{"compound": "hexagonal FrZnAs", "space_group": "P-6m2, #187", "method": "PET-MAD-S 1.6 (machine-learned potential)", "elastic constant C44 [GPa]": 11.00, "Poisson's ratio (Hill average)": 0.263, "longitudinal speed of sound in a polycrystal [km/s]": 3.143, "transverse speed of sound in a polycrystal [km/s]": 1.783, "elastic Debye temperature [K]": 185.6}
{"compound": "rhombohedral Ta4Nb2VC7", "space_group": "R3m, #160", "method": "PET-MAD-S 1.6 (machine-learned potential)", "elastic constant C44 [GPa]": 197.6, "Poisson's ratio (Hill average)": 0.251}
{"compound": "hexagonal La6RhSn2", "space_group": "P-62m, #189", "method": "PET-OMat-S (machine-learned potential)", "remark": "doubtful: it relaxed to a cell whose proportions differ from the given one's by over 8%", "elastic constant C44 [GPa]": 17.75, "Poisson's ratio (Hill average)": 0.362, "longitudinal speed of sound in a polycrystal [km/s]": 3.004, "transverse speed of sound in a polycrystal [km/s]": 1.395, "elastic Debye temperature [K]": 148.1}
{"compound": "tetragonal La2Pd3AgP4", "space_group": "P-4m2, #115", "method": "PET-MAD-S 1.6 (machine-learned potential)", "elastic constant C44 [GPa]": 30.49, "Poisson's ratio (Hill average)": 0.367}
{"compound": "tetragonal WIr2Ga", "space_group": "P4/mmm, #123", "method": "PET-OMAD-S (machine-learned potential)", "elastic constant C44 [GPa]": 138.3, "Poisson's ratio (Hill average)": 0.289, "longitudinal speed of sound in a polycrystal [km/s]": 4.872, "transverse speed of sound in a polycrystal [km/s]": 2.653, "elastic Debye temperature [K]": 363.3}
{"compound": "tetragonal MoRh4Pt4", "space_group": "I4/mmm, #139", "method": "SevenNet-0 (machine-learned potential)", "elastic constant C44 [GPa]": 92.26, "Poisson's ratio (Hill average)": 0.383, "longitudinal speed of sound in a polycrystal [km/s]": 4.515, "transverse speed of sound in a polycrystal [km/s]": 1.966, "elastic Debye temperature [K]": 267.7}
{"compound": "Ti2CSn", "space_group": "C2/m", "method": "PET-MAD-S 1.6 (machine-learned potential)", "elastic constant C44 [GPa]": 71.74, "Poisson's ratio (Hill average)": 0.232, "longitudinal speed of sound in a polycrystal [km/s]": 5.870, "transverse speed of sound in a polycrystal [km/s]": 3.469, "elastic Debye temperature [K]": 462.8, "measured": "Ti2CSn (P63/mmc): Poisson's ratio 0.24"}
{"compound": "tetragonal ScNb2Rh9", "space_group": "P4/mmm, #123", "method": "MACE-MPA-0 (machine-learned potential)", "elastic constant C44 [GPa]": 137.6, "Poisson's ratio (Hill average)": 0.280}